Computed values

TaSn<sub>3</sub>S<sub>7</sub>Se [P3m1], neutral Se-on-S antisite (site 7 of 7), supercell of 36 atoms / r2SCAN+D3(BJ)-ATM / DOS near E<sub>F</sub> (about ±0.4 eV) 0.188 states/eV per atom
La3BiO [R-3m], N substituting for O, 1 in 9 / PBEsol / substitutional energy 2.57 eV
ordered InP<sub>0.5</sub>Sb<sub>0.5</sub> [Pm], neutral Sb self-interstitial, supercell of 24 atoms / r2SCAN / maximum displacement of a host atom from its unrelaxed position 2.182 Å
Ti<sub>3</sub>Pd<sub>2</sub>(110) surface [P4/mmm], 4.0 Å slab / r2SCAN / net magnetization 0.53 μB per atom
La<sub>4</sub>Ni<sub>8</sub>AgAuSb<sub>6</sub> [I-42m] / r2SCAN / heat of formation -0.70 eV/atom
ScInAl<sub>6</sub>N<sub>8</sub> [P3m1], neutral N monovacancy (site 6 of 8), supercell of 64 atoms / PBEsol (remark: doubtful) / total spin magnetic moment of the cell 0.364 Bohr magnetons / maximum local spin moment 0.018 Bohr magnetons
Sr<sub>2</sub>CoTeO<sub>6</sub> [P2<sub>1</sub>/c] / HSE06 / calculated largest energy gap near the Fermi level 3.065 eV / calculated E<sub>LUMO</sub> − E<sub>HOMO</sub> 3.065 eV / maximum local spin moment 2.696 Bohr magnetons; vs expt.: ordered moment = 2.25 μB (for Co, 4 K, neutron powder diffraction)
CaMgF<sub>4</sub> [C2/c] / MACE-MPA-0 (machine-learned potential) / volume 12.9 Å3/atom
CaMg2Cu2 [C2/m] / r2SCAN / cell length a 10.40 Å / unit-cell edge length b 4.061 Å / cell parameter along the c axis 5.211 Å / mass density 3.368 g/cm3 / mean nearest-neighbour distance 2.649 Å / lattice angle β of the conventional cell 104.8 °
MoRu4Al3 [P4/mmm], neutral Al vacancy (site 2 of 3), 32-atom cell, from the pure elements / optB88-vdW (remark: doubtful: it includes the strain energy of another functional's geometry) / formation energy E<sub>f</sub> 3.94 eV
TiPt<sub>4</sub>Se<sub>5</sub>Te<sub>5</sub> [P3m1], S substitutional on Te (site 2 of 5), 1 out of 15 / MS0 / DOS near E<sub>F</sub> (about ±0.4 eV) 0.352 states/eV per atom / spin polarisation near the Fermi level 8.45 % / total spin magnetic moment of the cell 0.306 Bohr magnetons / maximum local spin moment 0.132 Bohr magnetons
AgGaO2 [I-42d] / LDA (remark: doubtful: it includes the strain energy of another functional's geometry) / heat of formation -1.33 eV/atom
Zr2PtPd [Pmn21] / optB86b-vdW (remark: doubtful: it includes the strain energy of another functional's geometry) / heat of formation -0.90 eV/atom
MgSc3Ni8 [Cm], Cu substituting for Ni (site 1 of 4), 1 in 24 / r2SCAN / substitutional energy 0.27 eV
CaHfSb<sub>2</sub> [R-3m] / PBEsol / volume 26.9 Å3/atom
TiAu<sub>9</sub> [C2/m] / EAM (force field) / volume 17.2 Å3/atom
CaY<sub>2</sub>Se<sub>4</sub> [Imma], P substitutional on Se (4-fold site), 1 out of 32 / PET-OMat-S (machine-learned potential) / substitutional energy 2.39 eV
six-layer hexagonal barium ruthenium trioxide, Mn substitutional on Ru (site 2 of 2), 1 out of 6 / r2SCAN+rVV10 / maximum local spin moment 2.543 Bohr magnetons
PtIn<sub>6</sub> [P4/mmm], Co substitutional on Pt, 1 out of 4 / PBEsol / DOS near E<sub>F</sub> (about ±0.4 eV) 0.507 states/eV per atom
Zr<sub>4</sub>CN<sub>3</sub>(11-20) surface [P-3m1], 6.4 Å slab / PBEsol / surface formation energy 2.85 J m-2
wurtzite-derived Zn<sub>3</sub>WN<sub>4</sub>, Bi substitutional on Zn (site 2 of 2), 1 out of 12 / HSE06 / calculated largest energy gap near the Fermi level 1.371 eV / calculated E<sub>LUMO</sub> − E<sub>HOMO</sub> 0.715 eV / total spin magnetic moment of the cell 1 Bohr magnetons / maximum local spin moment 0.137 Bohr magnetons; vs expt.: undoped Zn3WN4 (Pmn21): band gap = 4.0 eV (powder, diffuse reflectance)
Sr<sub>2</sub>Au<sub>2</sub>PAs [P-6m2] / PBEsol / lowest ω<sub>opt</sub>(Γ) (< 0 if imaginary) 55.98 cm⁻¹
Li2SrAg2P2 [R-3m], (10-11) surface, 7.4 Å film / HSE06 / VBM depth below vacuum 3.61 eV
Pb<sub>2</sub>Sn<sub>3</sub>HgS<sub>6</sub> [P1] / SCAN0 (remark: doubtful) / calculated largest energy gap near the Fermi level 1.311 eV / calculated E<sub>LUMO</sub> − E<sub>HOMO</sub> 1.311 eV
Ag<sub>5</sub>Se(10-10) surface [P-62m], 13.1 Å slab / r2SCAN (remark: doubtful) / DOS near E<sub>F</sub> (about ±0.2 eV) 0.284 states/eV per atom
Mg3Pt7 [C2/m], (100) surface, 20.8 Å film / HISS / calculated band-gap energy 0.00 eV
Ti<sub>5</sub>Ge<sub>3</sub> [P6<sub>3</sub>/mcm] / SOGGA / DOS near E<sub>F</sub> (about ±0.4 eV) 0.762 states/eV per atom
Mo2Zn [P-3m1], (10-10) surface, 7.7 Å film / r2SCAN / mean nearest-neighbour distance 2.480 Å / slab thickness d between the centres of the outermost atoms 5.831 Å / shortest interatomic contact 2.391 Å
ordered Hf<sub>0.5</sub>Zr<sub>0.5</sub>Cr<sub>2</sub> [F-43m], neutral Cr-on-Hf antisite, 24-atom simulation cell, with respect to the elemental phases / PET-OMat-S (machine-learned potential) / formation energy E<sub>f</sub> 1.41 eV
zirconium(IV) selenide (ZrSe<sub>2</sub>) [P-6m2], two-dimensional crystal, 2 layers thick / HSE06+D3 / mean nearest-neighbour distance 2.695 Å / thickness d from the bottommost to the topmost atom 9.766 Å / mean interlayer spacing ⟨d⟩ 6.522 Å
Rb<sub>2</sub>TeBr<sub>2</sub>Cl<sub>2</sub>I<sub>2</sub> [C2/m] / r2SCAN / hole eff. mass (directional harmonic avg.) 1.137 mₑ / Hill shear modulus 4.91 GPa / polycrystalline Young's modulus (Hill) 12.72 GPa / mixing enthalpy with respect to I4/m Rb<sub>2</sub>TeBr<sub>4</sub>I<sub>2</sub> and I4/m Rb<sub>2</sub>TeCl<sub>4</sub>I<sub>2</sub> -0.145 meV per atom / Poisson's ratio (Hill) 0.294 / longitudinal acoustic velocity (polycrystalline average) 2.093 km s⁻¹
MgZrZn2 [Fm-3m], (110) surface, 11.5 Å film / AM05 / vacuum work function 3.62 eV